First-principles data

compound, space group, case, method, remark, result, expt.
Ba₂FeTaO₆, P4/mmm, -, r²SCAN+U, -, net magnetic moment μ 0.00 Bohr magnetons per atom, -
Ti₅NbN₄, Pmmm, -, r2SCAN meta-GGA, the magnetic order is undecided, maximum on-site magnetic moment 0.07 Bohr magnetons; J_s 0.04 T; Fermi-level spin polarization magnitude 1 %; ferromagnetic stabilization energy relative to the lowest competing magnetic order 0.0 meV per magnetic atom, -
FeCo₂Si₃(310) slab, P2₁2₁2₁, -, r2SCAN meta-GGA, -, work function Φ 5.05 eV, -
PbLa₇GaAl₇O₂₄, P1, -, HSEsol, -, theoretical E_gap 1.78 eV, -
NaCo4Be2As2, P4/mmm, -, r2SCAN meta-GGA, -, compression modulus 47 GPa, -
GdHg₁₅Be₄AsSe₁₉, P1, -, r²SCAN+rVV10, -, ΔE_f -0.43 eV per atom, -
SnHPO₃, Cc, -, HSE06 hybrid DFT, -, theoretical E_gap 4.41 eV, -
m-HfO₂, -, spin polarisation off, r2SCAN meta-GGA, -, volume per atom 11.5 Å3/atom, HfO2 (P21/c): volume = 11.53 Å³/atom (diffraction)
wurtzite-derived ZnTiN₂(100) slab, -, slab: large, the study of adsorption in HSE06+D4 (starting from r²SCAN+rVV10's structures), -, ΔE_ads(CO) at the HSE06-D4 level -1.69 eV, -
Li₄ScHf₂N₅, P2₁/m, -, HSE06 hybrid DFT, -, theoretical E_gap 2.02 eV, -
La₃Ga₅O₁₂, Ia3̄d, -, HSE06 hybrid DFT, -, theoretical direct band gap 4.77 eV; theoretical band gap with SOC 4.76 eV, -
Ag2Ga2TeSe3, C2, -, r²SCAN+rVV10, -, net magnetic moment μ 0.00 Bohr magnetons per atom, -